DFT results

## skippenite (Bi2Se2Te) (R-3m), +2.4% shear strain between [1-100] and [11-20]
rVV10 results
remark: without LO-TO splitting
highest Γ-point phonon frequency: 158 cm⁻¹
experimental value: unstrained Bi2Se2Te (rhombohedral tetradymite-type, R-3m): highest zone-centre phonon 159 cm⁻¹ (300 K, polarised micro-Raman)

## ZrTiHfN₃ (Imm2, No. 44), at the lattice parameters of ZrTiNbN₃
DFT-HSE06 results
calculated VBM–CBM gap: 0.00 eV

## Ba₂HFBr₂ (P4̄m2, No. 115)
optB88-vdW results
Debye temperature derived from elastic moduli: 222.3 K

## K₂PtP₂ (Cmcm, No. 63)
PET-OMAD-S (machine-learned potential) results
shear modulus (VRH average): 12.49 GPa
polycrystalline Young's modulus (Hill): 31.61 GPa
Poisson's ratio (Hill): 0.265
speed of sound (longitudinal, polycrystalline): 3.015 km/s
speed of sound (shear waves, polycrystal): 1.704 km/s
Debye temperature derived from elastic moduli: 190.8 K

## ordered Zr₀.₅Hf₀.₅O₂ (I4₁/a, No. 88)
DFT (LDA) results
volume: 10.6 Å^3/atom

## CdAlSbTe (Cm, No. 8)
DFT-r2SCAN results
volume: 32.0 Å^3/atom

## LaAuGe₂ (R3̄m, No. 166)
DFT-HSE06 results
calculated VBM–CBM gap: 0.00 eV

## TiTeS (Cm, No. 8)
HISS results
remark: doubtful: it includes the strain energy of another functional's geometry
energy of mixing ΔE_mix (reference states: TiTe₂ and TiS₂, both in space group R3m): 0.152 meV/atom

## Al₃As₃Si₃SeS₂ (P31m, No. 157)
PET-OMat-S+D3(BJ) (machine-learned potential) results
volume: 22.3 Å^3/atom

## Sn8PbGe (P4/m)
DFT-HSE06 results
frequency of the highest optical mode at Γ in the computed cell: 107.0 cm⁻¹

## PdPtAg₁₀ (C2/m, No. 12)
DFT-r2SCAN results
ρ: 11.36 g/cc
average nearest-neighbor distance: 2.853 angstrom
lattice constant a: 8.177 angstrom
cell parameter along the b axis: 8.144 angstrom
lattice constant c: 6.398 angstrom
conventional-cell β: 108.6 degrees

## SrPdGe3 (Fmm2)
DFT (LDA) results
average DOS within approximately ±0.4 eV of the Fermi level: 0.324 states/eV per atom

## HfMnRuRh (F-43m)
DFT (LDA) results
average DOS within approximately ±0.2 eV of the Fermi level: 0.676 states/eV per atom
avg. Fermi velocity vF: 2.301 10⁵ m/s
spin polarization around the Fermi energy: 65.88 %
max. atomic spin moment ms: 3.316 Bohr magnetons

## BaMnSb (P4/nmm, No. 129)
PBEsol+DMFT results
remark: not the ground state
largest long-lived d-shell local moment in the paramagnetic state: 3.643 Bohr magnetons
instantaneous d-shell moment (maximum over sites): 3.728 Bohr magnetons

## Zr2Sn2PtS10 (P-3m1)
PET-OMat-S+D3(BJ) (machine-learned potential) results
volume: 21.2 Å^3/atom

## ordered Cd₀.₂₅Zn₀.₇₅Se₀.₇₅Te₀.₂₅ (P3m1, No. 156)
PET-OMat-S (machine-learned potential) results
lowest q = 0 optical phonon frequency ν_opt (minus sign if imaginary): 28.93 cm⁻¹

## CoNi₇ (Fm3̄m, No. 225)
AM05 results
net spin moment: 0.76 μ_B/atom

## Ti2ZrAl6 (P6/mmm)
PET-OMat-S (machine-learned potential) results
volume: 16.9 Å^3/atom

## CaMg₂S₃ (P3̄m1, No. 164)
PBEsol on HSE06 bands+SOC results
μn (directional avg., T = 300 K): 65.19 cm²/(V s)
300 K electron mobility parallel to the basal plane: 65.30 cm²/(V s)
electron mobility along the c axis at 300 K: 64.97 cm²/(V s)

## NaCdIrH₆ (F4̄3m, No. 216)
DFT (LDA) results
calculated minimum vertical band gap: 3.644 eV

## zinc telluride (F4̄3m, No. 216), biaxially strained by +1.5% in the (111) plane
DFT-HSE06 results
calculated minimum vertical band gap: 2.026 eV
experimental value: unstrained ZnTe (cubic, F-43m): band gap 2.25 eV (300 K)

## Sr₂OsGa (R3m, No. 160)
DFT-r2SCAN results
E_form: -0.09 eV per atom

## Cs2TiSe3 (Cmcm), -1% biaxial strain in the (010) plane
SG4 results
elastic strain energy: 1.025 meV/atom
average of the two in-plane principal stresses (tension taken as positive): -0.429 GPa

## In₅Ga₂N₇ (I4̄m2, No. 119)
PET-OMAD-S (machine-learned potential) results
E_form: -0.14 eV per atom

## CaZn₃Au₄ (P4/mmm, No. 123)
PET-MAD-S 1.6 (machine-learned potential) results
C44: 14.80 GPa
Poisson's ratio (Hill): 0.420
speed of sound (longitudinal, polycrystalline): 2.983 km/s
speed of sound (shear waves, polycrystal): 1.107 km/s
Debye temperature derived from elastic moduli: 143.9 K

## KHf2N3 (P-3m1)
PET-OMAD-S (machine-learned potential) results
lowest q = 0 optical phonon frequency ν_opt (minus sign if imaginary): 67.00 cm⁻¹

## wolframite indium niobate, at 4 gigapascals
CHGNet 0.3.0 (machine-learned potential) results
lowest q = 0 optical phonon frequency ν_opt (minus sign if imaginary): 101.7 cm⁻¹

## Ru₂Ni (I4/mmm, No. 139)
HISS results
Debye temperature derived from elastic moduli: 503.9 K

## MgAu₂ZnAl (P3m1, No. 156)
DFT-HSE06 results
remark: without LO-TO splitting
highest Γ-point phonon frequency: 309 cm⁻¹

## MgRhAgGa (F4̄3m, No. 216)
HSE12s results
C44: 61.01 GPa
Poisson's ratio (Hill): 0.387

## CaMgAgEu (F4̄3m, No. 216)
DFT-PBEsol results
remark: not the ground state
bulk modulus B0: 32 GPa

## ordered AgIn₀.₅Ga₀.₅S₀.₅Se₁.₅ (P1, No. 1)
DFT-HSE06 results
frequency of the highest optical mode at Γ in the computed cell: 328.2 cm⁻¹
energy of mixing ΔE_mix (reference states: Ag₂In₂SSe₃ and Ag₂Ga₂SSe₃, both in space group C2): 0.581 meV/atom